First-principles data

compound	space group	case	experiment	method	remark	result
Pt₂GeSi (100)	Pmma	7.5 Å thick	-	WC	-	electronic density of states near the Fermi level (within about 0.2 eV) 0.284 states/eV per atom
CuAu-ordered AlGaAs2	P-4m2	-	-	WC	-	calculated energy band gap 0.74 eV
Cs₂Mn₃S₄	Ibam	Fe(Mn) (site 1 of 2), x_Fe = 16.7%	-	LDA	not the ground state; doubtful: the moment doesn't fit the electron count, so bands are partly filled on this k-mesh	total spin magnetic moment of the cell 23.5 μ_B; maximum site-projected spin moment 3.854 μ_B
YAlSi (110)	Cmcm	7.4 Å thick	-	PBEsol	-	electronic density of states near the Fermi level (within about 0.2 eV) 0.577 states/eV per atom
diamond-cubic Ge	Fd-3m	(001) surface, 10.1 Å film, hydrogen-capped	-	LDA	-	calculated Eg (direct) 0.732 eV
BaSrTi2O6	Amm2	N substituting for O (site 2 of 4), 8.33% N	-	PBE	doubtful	maximum site-projected spin moment 0.247 μ_B
In	Im-3m	Ag substituting for In, 1 in 32	-	r2SCAN	doubtful	electronic density of states near the Fermi level (within about 0.4 eV) 0.448 states/eV per atom
BiSbSeTe₂	R3m	2D form, 1 layer thick	-	rSCAN	doubtful	E_vac − E_CBM 4.38 eV
B1 rubidium hydride	-	-	optical gap 4.91 eV (at an unstated temperature, by optical transmission)	HSE06@PBE	-	calculated energy band gap 3.87 eV
Ga₂Al₄SbPAs₄	C222	-	-	MACE-MPA-0 (machine-learned potential)	-	heat of formation -0.40 eV atom⁻¹
La₃GaBr₃	Pm3̄m	-	-	PET-OMAD-S (machine-learned potential)	-	heat of formation -1.47 eV atom⁻¹
AgCu₂AuSn₂	I4mm	-	-	PBE+D3(BJ)	-	electronic density of states near the Fermi level (within about 0.2 eV) 0.313 states/eV per atom
CoFe	Pm-3m	(110) surface, 7.8 Å film	-	revPBE	-	net magnetization 2.20 μB per atom
Mg₃ZnO₄ (112̄0)	R3̄m	7.5 Å thick	-	HSEsol	-	calculated energy band gap 2.82 eV
Be₂CdZnTe₂Se₂	Cm	-	-	PET-OMat-S (machine-learned potential)	-	heat of formation -0.52 eV atom⁻¹
GeSSe	P3m1	2D form, 3 monolayers	-	r2SCAN+D3(BJ)	-	energy of cleavage 0.34 J/m²